Q: What does r²SCAN give for La substituting for Hf (site 1 of 2) in Hf2GeSiO8 (C2) (1 in 4)?
A: The theoretical widest gap near the Fermi level is 4.632 eV and the theoretical gap between filled and empty levels is 0.000 eV.

Task: estimate the r²SCAN result for Zn-site Pt (Pt_Zn) in ilmenite-type ZnSiO3 (Pt doping level: 7.14%).
Answer: theoretical widest gap near the Fermi level 1.923 eV and theoretical gap between filled and empty levels 1.923 eV

Task: estimate the r²SCAN result for a neutral Se interstitial in Ca5MnSe6 (C2/m) (36-atom cell).
Answer: theoretical widest gap near the Fermi level 1.964 eV and theoretical gap between filled and empty levels 1.964 eV

Task: estimate the r²SCAN result for Si-site Ga (Ga_Si) in orthorhombic Cu2SiSe3 (Cmc21) (1 out of 6).
Answer: theoretical widest gap near the Fermi level 0.899 eV and theoretical gap between filled and empty levels 0.000 eV

Q: What does HSE give for K2FeGeTe4 (I-42m) (remark: doubtful: the cell isn't fully relaxed)?
A: The theoretical widest gap near the Fermi level is 0.934 eV, the theoretical gap between filled and empty levels is 0.934 eV and the largest spin moment on one atom is 3.667 μB.

Task: estimate the r²SCAN+D3(BJ) result for neutral H in an interstitial position (H_i) in orthorhombic Al4GeSiO10 (Amm2) (48 atoms per supercell).
Answer: theoretical widest gap near the Fermi level 4.406 eV and theoretical gap between filled and empty levels 0.000 eV

Task: estimate the CAM-B3LYP result for tetragonal NaGaGeS4 (I-4).
Answer: theoretical widest gap near the Fermi level 6.700 eV and theoretical gap between filled and empty levels 6.700 eV

Q: What does HISS give for trigonal GaAl5As2Sb4 (P3m1)?
A: The theoretical widest gap near the Fermi level is 1.106 eV and the theoretical gap between filled and empty levels is 1.106 eV.

Measurements on LiNbO3 (R3c) find a band gap of 4.0 eV (approximate value).
Q: What does M05-2X give for ferroelectric LiNbO3 (R3c)?
A: The theoretical widest gap near the Fermi level is 8.520 eV and the theoretical gap between filled and empty levels is 8.520 eV.

Task: estimate the HSE result for neutral Pt on the Ni site (Pt_Ni) (site 3 of 3) in rhombohedral PtNi3O6 (R3) (40 atoms per supercell).
Answer: theoretical widest gap near the Fermi level 1.180 eV, theoretical gap between filled and empty levels 0.181 eV, net spin moment of the cell 0.000 μB and largest spin moment on one atom 1.738 μB

Q: What does HSE give for Cs2Rb2HgBi2 (R-3m)?
A: The theoretical widest gap near the Fermi level is 0.863 eV and the theoretical gap between filled and empty levels is 0.863 eV.

Measurements on undoped Al4C3 (R-3m) find a band gap of 2.0 eV (approximate value).
Q: What does r²SCAN+D3(BJ) give for Al-site Rh (Rh_Al) (4-fold site) in rhombohedral Al4C3 (R-3m) (1 out of 28)?
A: The theoretical widest gap near the Fermi level is 0.869 eV and the theoretical gap between filled and empty levels is 0.869 eV.

Task: estimate the HSE result for hexagonal W3Se2Te4 (P-6m2).
Answer: theoretical widest gap near the Fermi level 0.633 eV and theoretical gap between filled and empty levels 0.633 eV

Measurements on undoped MgSiO3 (enstatite, Pbca) find a band gap of 8.8 eV (300 K, normal-incidence specular reflectance).
Q: What does BLYP give for Mg-site Re (Re_Mg) in ilmenite-type MgSiO3 (1 out of 14)?
A: The theoretical widest gap near the Fermi level is 3.580 eV and the theoretical gap between filled and empty levels is 0.285 eV.

In the lab, undoped Ca3SiO (Imma) shows a band gap of 0.87 eV (powder, diffuse reflectance).
Task: estimate the vdW-DF result for O-site S (S_O) in orthorhombic Ca3SiO (Imma) (1 out of 6).
Answer: theoretical widest gap near the Fermi level 0.342 eV and theoretical gap between filled and empty levels 0.342 eV

Q: What does LDA give for Li-site Pb (Pb_Li) in tetragonal LiAg3Br4 (I-42m) (1 out of 4)?
A: The theoretical widest gap near the Fermi level is 1.686 eV and the theoretical gap between filled and empty levels is 0.000 eV.

Task: estimate the PBEsol0 result for Se-site Ag (Ag_Se) (site 2 of 2) in beta-SeO2 (1 out of 8).
Answer: theoretical widest gap near the Fermi level 2.711 eV and theoretical gap between filled and empty levels 0.000 eV

In the lab, CuInSnS4 (alloy, Fd-3m) shows a band gap of 1.58 eV (80 K, photoluminescence).
Task: estimate the GW (G0W0@r²SCAN) result for spinel CuInSnS4 (Imma).
Answer: theoretical widest gap near the Fermi level 0.954 eV and theoretical gap between filled and empty levels 0.954 eV

Q: What does HSE give for Al substituting for Cd (site 4 of 4) in Cd2ZnS2Se (P1) (1 in 8)?
A: The theoretical widest gap near the Fermi level is 1.786 eV and the theoretical gap between filled and empty levels is 0.000 eV.

Q: What does PBE0-1/3 give for Bi substituting for Mo (site 2 of 2) in Zn3Mo2O9 (P21/m) (1 in 4)?
A: The theoretical widest gap near the Fermi level is 2.174 eV, the theoretical gap between filled and empty levels is 1.945 eV, the net spin moment of the cell is 1 μB and the largest spin moment on one atom is 0.394 μB.

Q: What does HSE give for N-site O (O_N) in tetragonal InAl2NP2 (I-4m2) (1 out of 5)?
A: The theoretical widest gap near the Fermi level is 0.816 eV and the theoretical gap between filled and empty levels is 0.000 eV.

Q: What does HSE give for a neutral O vacancy in a sheet of ReOF2 (32-atom cell)?
A: The theoretical widest gap near the Fermi level is 0.673 eV and the theoretical gap between filled and empty levels is 0.673 eV.

In the lab, undoped SrTiO3 (Pm-3m) shows a band gap of 3.2 eV (298 K).
Task: estimate the GGA-PBEsol result for Zr substituting for Sr in cubic SrTiO3 (Pm-3m) (12.5% Zr) (remark: doubtful: the moment doesn't fit the electron count, so bands are partly filled on this k-mesh).
Answer: theoretical widest gap near the Fermi level 2.128 eV and theoretical gap between filled and empty levels 0.000 eV

Task: estimate the HSE result for LaAgCdP2 (P3m1).
Answer: theoretical widest gap near the Fermi level 1.185 eV and theoretical gap between filled and empty levels 1.185 eV